Calculated properties

baddeleyite (zirconia), (110) surface plane / r²SCAN / specific surface energy: 1.46 J m-2; vs measured: ZrO2 (monoclinic, P21/c): mean surface energy 3.4 J/m² (surface enthalpy, anhydrous surface, averaged over facets, calorimetry on nanoparticles)
Ti2VO5 [#15] / HSE / volume per atom: 10.6 Å^3/atom
Mg2SnGeP4 [I-4] / HSE / computed VBM–CBM gap: 2.27 eV
dicobalt nitride (101) surface [#58] / r²SCAN / vacuum work function: 4.11 eV
TaMnPt6 [#123] / r²SCAN / ΔE_f: -0.68 eV atom⁻¹
(SOF3)(PF6) [Pnma] / HSE / computed VBM–CBM gap: 7.29 eV
CaAs2P (100) surface [#2] / r2SCAN+rVV10 / specific surface energy: 0.58 J m-2
Hf6NiBi2 [P-62m] / r²SCAN / modulus of rigidity (G): 66 GPa / Young's modulus: 167 GPa
Fe3Co [P4/mmm] / r²SCAN / volume per atom: 11.5 Å^3/atom
Li2HgGeSe4 (001) surface [#121] / r²SCAN / specific surface energy: 0.38 J m-2
CdZn2O3 [Cmc21] / HSE / computed VBM–CBM gap: 1.87 eV
Fe2O(PO4) [#15] / derived from the RPA on the spins' coupling (on r2SCAN+U's orbitals) / ΔE_RPA = E(FM) − E(lowest antiparallel order): 48 meV per magnetic atom
Ca5Sb3O (101) surface [#140] / r²SCAN / vacuum work function: 2.58 eV
Sc2Ni2Sn [#65] / r²SCAN / ΔE_f: -0.59 eV atom⁻¹
CaSc2O4 [Pnma] / SCAN / net spin moment: 0.00 μB per atom
β-Li3PO4 [Pmn21] / HSE / computed minimum direct energy gap: 8.13 eV; vs measured: Li3PO4 (Pnma): optical gap 8.37 eV (single crystal, 78 K, optical absorption edge at K = 100 cm-1)
Fe3GaGe2 [P6/mmm] / PBEsol+DMFT at 600 K with a fixed double counting, paramagnetic / E_g (DMFT, paramagnetic): 0.0 eV / effective mass enhancement from dynamical mean-field theory: 3.25 / coefficient of the T-linear electronic heat capacity per formula unit in DMFT: 130.0 mJ/(mol K²) / maximum root-mean-square z component of the instantaneous local moment in DMFT: 2.05 Bohr magnetons / largest screened local moment along one axis from paramagnetic DMFT: 1.28 Bohr magnetons
chalcopyrite lithium gallium telluride / r²SCAN / ΔE_f: -0.74 eV atom⁻¹
MgZr(BO3)2 [#148] / derived from r2SCAN and from diffusion Monte Carlo on cohesion (with LDA's fixed nodes) / cohesive energy density (CED) from diffusion quantum Monte Carlo: 0.681 eV/Å³
Sc3P2 [#62], pH: 7 / a Pourbaix diagram (r2SCAN, with tabulated energies of ions and oxides) / Pourbaix decomposition energy at pH 7 and 1.23 V: 7.86 eV atom⁻¹ / dissolved plus gaseous atom fraction on an O- and H-free basis (pH = 7, E = 1.23 V): 0.00 % / PBR based on oxygen-containing solid products (pH 7, 1.23 V): 2.9
ReCoBe [Imma] / r²SCAN / net spin moment: 0.30 μB per atom
HfZr3C2 [P-3m1] / r²SCAN / maximum atomic magnetic moment μ_max: 0.06 Bohr magnetons / saturation magnetic polarisation J_s: 0.00 T / abs((N_↑ − N_↓)/(N_↑ + N_↓)) at E_F: 0.00 % / energetic preference for ferromagnetism over the lowest-lying alternative ordering: -5 meV per magnetic atom
CaAgPO4 [Cmcm] / r²SCAN / density: 4.49 g/cm^3 / signed distance to the hull of all other phases (positive above): 21 meV/atom / E_coh: 5.21 eV atom⁻¹
SrAg10Al2 [#69] / r²SCAN / density: 8.29 g/cm^3 / signed distance to the hull of all other phases (positive above): 17 meV/atom / E_coh: 3.01 eV atom⁻¹ / electronic density of states at the Fermi level N(E_F): 0.27 per eV per atom